First-principles data

Crystal  Space group  System  experimental value  Functional  Remark  Result
Ag2 Ge1 S1 Te2  Cmc21, no. 36  neutral Ag-site vacancy, in the silver-rich limit  -  DFT (r2SCAN)  -  E_f 0.36 eV
intermetallic Pt7Au  Fm-3m, no. 225  He interstitial defect  -  DFT (r2SCAN)  -  binding energy of an extra helium atom to the host lattice -4.50 eV; relaxation volume Ω_rel of an interstitial helium atom 11.0 Å³; change in total magnetic moment of the cell on adding one He atom 0.00 μB
In2Al4O9  P-3c1  interstitial Ni  -  DFT (r2SCAN)  -  relaxation volume Ω_rel of an interstitial nickel atom 23.0 Å³; change in total magnetic moment of the cell on adding one Ni atom 1.06 μB
lithium hafnium nitride (LiHf4N5)  I4/m, no. 87  (310) surface  -  r2SCAN+rVV10  -  γ_surf 1.81 J/m^2
tantalum rhodium silicide (TaRhSi)  Pnma, no. 62  (013) surface  -  r2SCAN+rVV10  -  work function φ 4.53 eV
beryllium iron oxide (Be31FeO32)  Fmm2, no. 42  -  -  r2SCAN0  -  volume 7.2 Å^3/atom
ordered Hf0.5Zr1.5N  Amm2, no. 38  -  -  DFT (r2SCAN)  48% if the elements aren't told apart  percentage of total facet area from the dominant form in the equilibrium morphology 25 %
Zn3In2F8  C2/m  -  -  a hybrid's calculation of manganese's light (HSE06 ΔSCF on r2SCAN+U's structure, scaled to measurement)  -  Mn²⁺ photoluminescence (PL) energy 2.027 eV
thortveitite-type scandium digermanate  -  -  -  HSEsol  -  formation energy from the elements -2.75 eV atom⁻¹
arsenic(II) sulfide  Pbcn, no. 60  H interstitial defect  -  the study of a defect (r2SCAN+rVV10, against HSE06's band edges)  -  defect formation energy for a midgap Fermi level, minimized over the allowed atomic chemical potentials 1.27 eV
Hf15PdC8N8  P1  (10-1) surface  -  DFT (r2SCAN)  -  γ_surf 2.35 J/m^2
Zr3N2  R-3c  (11-26) surface  -  r2SCAN+rVV10  -  γ_surf 2.45 J/m^2
α-Ti2Se  -  -  -  DFT-PBEsol  -  B0 143 GPa
S1 Sb2 Se2  Pnma, no. 62  -  -  r2SCAN+rVV10  -  volume 26.4 Å^3/atom
cesium gallium selenide (Cs4Ga2Se5)  P-1, no. 2  -  -  the study of doping limits (r2SCAN+rVV10, against HSE06's band edges)  -  p-type pinning energy relative to the VBM 0.07 eV
MnSn7O16  Immm  (100) surface  -  DFT (r2SCAN)  -  γ_surf 1.28 J/m^2
cerium zirconium oxide (CeZr11O24)  P1, no. 1  -  -  DFT (r2SCAN)  -  shear modulus G 83 GPa; elastic modulus 216 GPa
Al1 Cu2 Ga1 S2 Se2  C2, no. 5  -  -  HISS  -  computed Eg (HISS) 2.72 eV; offset of the lowest direct gap above the band gap calculated with HISS 0.00 eV
In1 Mg2 N4 Sb1  Pmn21, no. 31  -  -  r2SCAN for the defects, against the other code's G0W0 band edges  -  p-type doping limit above the G0W0 VBM 1.65 eV; E_CBM(G0W0) − EF at the n-type doping limit -0.14 eV
cadmium zinc selenide (Cd2ZnSe3)  Cc, no. 9  -  -  DFT (r2SCAN)  -  B0 56 GPa
Zn5Se4S  R3m  (11-23) surface  -  DFT (r2SCAN)  -  γ_surf 0.56 J/m^2
B33 ZrNi  Cmcm  -  cohesive energy = 5.88 eV per atom (B33 (CrB type))  DFT (r2SCAN)  -  density 7.52 g/cm^3; energy relative to competing phases -68 meV/atom; E_coh 5.63 eV atom⁻¹; N(EF) 0.49 per eV per atom
zirconium molybdenum silicide (Zr2MoSi2)  P4/mbm, no. 127  -  -  DFT (r2SCAN)  -  elongation of the Wulff shape 1; Wulff shape flatness 1; weighted surface energy of the Wulff shape 2.244 J/m^2; formation energy of a 5-nanometer particle -0.542 eV atom⁻¹; particle sphericity from the Wulff construction 0.96
lanthanum copper chromium oxide (LaCu3Cr4O12)  Im-3, no. 204  -  -  r2SCANh  -  computed bandgap energy 1.37 eV